{"formula": "Pb3Bi2Se6", "sg": "R-3m, No. 166", "xc": "r2SCAN+rVV10", "atomic volume [Å³/atom]": 29}
{"formula": "IrCuAl2", "sg": "Cmme", "xc": "PET-MAD-S 1.6 (machine-learned potential)", "atomic volume [Å³/atom]": 13}
{"formula": "MgNi2Sb", "sg": "Fm-3m", "xc": "MS2", "density of states within about 0.2 eV of the Fermi energy [states/eV per atom]": 0.405, "⟨vF⟩ [10⁵ m/s]": 6.514}
{"formula": "ordered MnCoHf0.5Zr0.5Si2", "sg": "C222, No. 21", "xc": "PBEsol+DMFT", "theoretical E_gap [eV]": 0.0}
{"formula": "Ca2La4Mn2ON", "sg": "I4/mmm", "xc": "HSE06 hybrid DFT", "atomic volume [Å³/atom]": 26}
{"formula": "ordered RuAl0.75In2.25", "sg": "P1, No. 1", "case": "(001) biaxial strain, ε = +2.4%", "xc": "DFT (PBEsol)", "theoretical E_gap [eV]": 0.0}
{"formula": "Nb8In", "sg": "Fmmm", "xc": "r2SCAN meta-GGA", "remark": "without LO-TO splitting", "highest-frequency Γ mode without LO–TO splitting [cm^-1]": 226}
{"formula": "RbSrMg4", "sg": "F-43m, No. 216", "xc": "DFT-LDA", "formation enthalpy [eV atom⁻¹]": 0.1}
{"formula": "ordered Cd0.2Zn0.8Se", "sg": "R3m, No. 160", "xc": "TPSSh", "theoretical E_gap [eV]": 1.7, "lab value": "Cd0.2Zn0.8Se (alloy, zincblende, F-43m): band gap = 2.37 eV (film, 300 K, spectroscopic ellipsometry)"}
{"formula": "Mg3ZrIr4", "sg": "P4/mmm", "xc": "HSE06 hybrid DFT", "remark": "doubtful: it includes the strain energy of another functional's geometry", "formation enthalpy [eV atom⁻¹]": -0.7}
{"formula": "MgGeN2", "sg": "Cm, No. 8", "xc": "r2SCAN meta-GGA", "lowest optical phonon frequency at Γ (imaginary shown as negative) [cm^-1]": 147.8, "average high-frequency dielectric constant": 4.871, "n∞ (orientational average)": 2.207}
{"formula": "Ge2SSe3", "sg": "Cm", "xc": "rVV10", "lowest optical phonon frequency at Γ (imaginary shown as negative) [cm^-1]": 59.49}
{"formula": "KAuSe2", "sg": "P4/mbm, No. 127", "xc": "DFT (PBEsol)", "remark": "doubtful", "average high-frequency dielectric constant": 8.236, "n∞ (orientational average)": 2.870}
{"formula": "ordered Cs0.5Rb1.5PtH2", "sg": "Amm2, No. 38", "xc": "r2SCAN meta-GGA", "atomic volume [Å³/atom]": 24}
{"formula": "Cs2SnZn2Te4", "sg": "C2/m, No. 12", "xc": "HISS", "atomic volume [Å³/atom]": 36}
{"formula": "Y2HfZn3", "sg": "C2/m, No. 12", "xc": "MACE-MPA-0 (machine-learned potential)", "atomic volume [Å³/atom]": 21}
{"formula": "Rh7Sn", "sg": "Fm-3m, No. 225", "xc": "DFT (PBEsol)", "remark": "without LO-TO splitting", "highest-frequency Γ mode without LO–TO splitting [cm^-1]": 258}
{"formula": "rock-salt CaO", "sg": "Fm-3m", "xc": "rigid-ion Morse (force field)", "remark": "without LO-TO splitting", "highest-frequency Γ mode without LO–TO splitting [cm^-1]": 391, "lab value": "highest zone-centre phonon = 295 cm⁻¹ (infrared dielectric response)"}
{"formula": "Mg4GeSe5", "sg": "I4/m", "case": "+1.5% biaxial strain in the (001) plane", "xc": "MACE-MPA-0 (machine-learned potential)", "E_strain [meV/atom]": 3.882, "⟨σ∥⟩ (tension positive) [GPa]": 1.862}
{"formula": "LiZrRhSn", "sg": "F-43m", "case": "-1.5% biaxial strain in the (001) plane", "xc": "r2SCAN meta-GGA", "theoretical smallest direct gap [eV]": 1.931}
{"formula": "Rb2CrBr4", "sg": "I4/mmm, No. 139", "xc": "HSE06 hybrid DFT", "remark": "without LO-TO splitting", "highest-frequency Γ mode without LO–TO splitting [cm^-1]": 227}
{"formula": "Sc3N", "sg": "P63/mcm, No. 193", "xc": "DFT (PBEsol)", "basal-plane resistivity due to electron-phonon scattering at 300 K [μΩ·cm]": 59.38, "c-axis resistivity due to electron-phonon scattering at 300 K [μΩ·cm]": 30.80, "λep": 0.372, "electronic mean free path ℓ at 300 K [nm]": 2.850}
{"formula": "SeP2O6F2", "sg": "P-3, No. 147", "xc": "r2SCAN+D3(BJ)", "formation enthalpy [eV atom⁻¹]": -1.9}
{"formula": "TiTe2", "sg": "Fd-3m, No. 227", "xc": "DFT-LDA", "density of states within about 0.4 eV of the Fermi energy [states/eV per atom]": 0.508}